Calculated properties

Mg2LuAu2Ga2 in R-3m, no. 166 / vdW-DF-cx (remark: doubtful: it includes the strain energy of another functional's geometry) / E_form: -0.52 eV atom⁻¹
Mg4ZnTe5 in R-3m, no. 166 / N12 / average DOS within approximately ±0.2 eV of the Fermi level: 0.195 states/eV per atom
Pb4Hg3S6Se in R3m, no. 160 / DFT (r2SCAN) / E_form: -0.33 eV atom⁻¹
LuNiPb in P6_3mc, no. 186 / SCAN / computed E_gap: 0.00 eV
CeNiSi in P6_3/mmc, no. 194 / hybrid DFT (HSE06) / computed E_gap: 0.22 eV
CrAu3 in P6_3/mmc, no. 194, parallel spins / DFT (r2SCAN) / net spin moment: 1.11 μB/atom
sodium titanium disulfide in P-3m1, no. 164 / PET-OMat-S (machine-learned potential) / E_form: -1.36 eV atom⁻¹
BaSrMg2Si2 in P4mm, no. 99, uniaxial strain ε = -3.6% along [100] / DFT (r2SCAN) / computed E_gap: 0.00 eV
Zn3TlFeO6 in R3m, no. 160 / DFT (PBEsol) / average DOS within approximately ±0.4 eV of the Fermi level: 0.293 states/eV per atom / spin polarization near EF: -56.51 % / maximum atom-resolved spin moment: 2.418 μ_B
ZnAs2F12 in P-1, at 6 GPa / r2SCAN+D3(BJ) / unit cell dimension a: 4.590 angstrom / b: 5.055 angstrom / length of lattice vector c: 7.940 angstrom / ρ: 4.706 g cm⁻³ / nearest-neighbor distance averaged over all atoms: 1.754 angstrom / distance from fluorine to the closest atom in its first coordination shell: 1.686 angstrom
IrSbTe in Pmn2_1, no. 31 / hybrid DFT (HSE06) / computed min. direct gap: 1.469 eV / median of the optical transition energies: 3.783 eV
4H-Ag in P63/mmc, -1% uniaxial strain along [0001] / DFT (r2SCAN) / average volume per atom: 17.2 Å^3/atom [experiment: unstrained Ag (P63/mmc): volume = 18.04 Å³/atom (diffraction)]
Cu5Fe in Cmmm, no. 65 / PBEsol+DMFT / largest persistent d-electron local moment in the paramagnet: 2.449 μ_B / maximum equal-time d-shell moment: 2.637 μ_B
Fe3Al2Ge in P-3m1, no. 164 / DFT (PBEsol) / compression modulus: 204 GPa
TaNbI6Br2 in C2, no. 5, uniaxial strain ε = -1.5% along [010] / r2SCAN+D3(BJ) (remark: doubtful) / hole effective mass (harmonic mean over directions): 0.687 m0
P2Ir2O7 in Fd-3m / MACE-MPA-0 (machine-learned potential) / E_form: -0.76 eV atom⁻¹